DFT results

[DFT (PBEsol)] AlBN2, (11-20) film, about 8 Å thick ({110} on the underlying cubic axes), with Sc for the outermost Al: average nearest-neighbor distance = 1.611 Å, z_max − z_min of the atomic positions = 7.885 Å, substituent–host NN distance in the slab = 1.987 Å
[rVV10] ScGe2SbS5 in P3m1, sheet, 2 layers (remark: doubtful): work function Φ = 6.68 eV
[PBE+D3] low cristobalite (SiO2), (001) face, 8.8 Å thick layer: calculated smallest direct gap = 4.040 eV [measured: bulk SiO2 (P42/mnm): optical gap 8.75 eV (single crystal, 290 K, optical absorption threshold)]
[DFT (PBEsol)] SnPb2S3(010) in Immm, No. 71, 8.8 Å thick layer: average nearest-neighbor distance = 2.824 Å, film thickness (nucleus to nucleus) = 5.697 Å, closest atom–atom distance = 2.782 Å
[r2SCAN+D3(BJ)] ordered W0.5Mo0.5S2 in Pmmn, No. 59, 2D sheet, number of layers: 2: effective mass of electrons = 0.42 m_0
[LAK] ScIn3N4 in Pm-3m: atomic volume = 12.7 A^3/atom
[DFT (PBE)] HfSiC2(11-20) in P63mc, No. 186, 8.3 Å thick layer: average nearest-neighbor distance = 1.927 Å, film thickness (nucleus to nucleus) = 6.906 Å, closest atom–atom distance = 1.782 Å
[SevenNet-l3i5 (machine-learned potential)] AlB2-type ThAl2(11-20), 4.4 Å thick layer: E_surf = 1.26 J m⁻²
[DFT (PBEsol)] LiNO2 in Imm2, No. 44: lattice parameter along the a axis = 3.176 Å, cell length b = 5.074 Å, length of lattice vector c = 4.999 Å, density ρ = 2.183 g/cm^3, average nearest-neighbor distance = 1.502 Å, mean separation ⟨d⟩ between lithium and its 7 closest neighbors = 2.247 Å
[HSE06@PBE] Ge4NF4Cl in Cm, No. 8, 2D sheet, 1L (remark: doubtful): ionization energy = 5.98 eV
[PET-OMat-S (machine-learned potential)] ordered Ta0.5Nb0.5Co2 in F-43m, No. 216, Ni dopant on a Co site, 1-in-16 replacement: ΔE_sub = -0.05 eV
[SevenNet-l3i5 (machine-learned potential)] ZrSnHf2Si4O16 in Immm: GH = 124.8 GPa, modulus of elasticity (Hill average) = 319.0 GPa, maximum zone-centre vibrational frequency of the computational cell = 821.9 cm^-1, enthalpy of mixing ΔH_mix from the Cmmm end members SnHfSi2O8 and ZrHfSi2O8 = -2.185 meV atom⁻¹
[DFT (LDA)] ZnCd3Te3Se in R3m, No. 160: effective mass of electrons = 0.05 m_0
[DFT (PBE)] ordered In0.5Ga0.5N in P-4m2, No. 115: lattice parameter along the a axis = 3.375 Å, length of lattice vector c = 4.833 Å
[HSE06+D3(BJ)-ATM] In2GaB3N3P3 in P31m, neutral Ga-on-In antisite, 36-atom cell: calculated maximum gap around the Fermi energy = 0.865 eV, calculated HOMO-LUMO gap = 0.865 eV
[DFT (PBEsol)] LiAgCl2 in Pmmn: calculated band gap Eg = 2.04 eV
[PBE+D3(BJ)] WS2 in P63/mmc, No. 194, 2D sheet, 1L: cleaving energy = 0.55 J m⁻²
[MACE-MPA-0 (machine-learned potential)] CaFeCoAs2 in I-4m2, No. 119 (remark: doubtful: it relaxed to a cell whose proportions differ from the given one's by over 8%): GH = 45.62 GPa, modulus of elasticity (Hill average) = 114.8 GPa, second-order elastic constant C11 = 181.3 GPa, second-order elastic constant C12 = 43.10 GPa, second-order elastic constant C13 = 51.98 GPa, second-order elastic constant C33 = 89.69 GPa
[DFT (LDA)] beta-TaNO in P21/c, (001) surface, 7.6 Å film: ionization energy = 7.19 eV
[hybrid DFT (HSE06)] ordered Cd0.5Hg0.5Se(11-20) in P3m1, No. 156, 6.6 Å thick layer: calculated band gap Eg = 2.12 eV
[DFT (r2SCAN)] B2PAs in P-4m2, neutral H interstitial, 32-atom cell: total spin magnetic moment of the cell = 0.999 Bohr magnetons, maximum site-projected spin moment = 0.259 Bohr magnetons
[DFT (PBEsol)] Li2CrF6 in P42/mnm, No. 136: maximum site-projected spin moment = 1.607 Bohr magnetons
[WC] PdSn4 in Ccce, (110) surface, 11.2 Å film: work function Φ = 4.04 eV
[DFT (PBE)] Ti3PtSi4 in Pm, No. 6, neutral B interstitial, 32-atom cell, chemical potentials of the pure elements (remark: doubtful: it includes the strain energy of another functional's geometry): E_form = 0.75 eV